Calculated properties

In the lab, Mg0.5Zn0.5O (alloy, P63mc) shows a band gap of 4.5 eV (film). At the LAK level, indium incorporated on the magnesium sublattice (InMg) in ordered Mg0.5Zn0.5O in P-4m2 (biaxial ε_∥ = +2% on (001), 25% In) shows a calculated widest gap near the Fermi level of 1.793 eV and a calculated gap between filled and empty levels of 0.000 eV.
According to r2SCAN, La substituting for Sr in Sr2HfZrO6 in I4/m (1 in 6) has a calculated widest gap near the Fermi level of 4.540 eV and a calculated gap between filled and empty levels of 0.000 eV.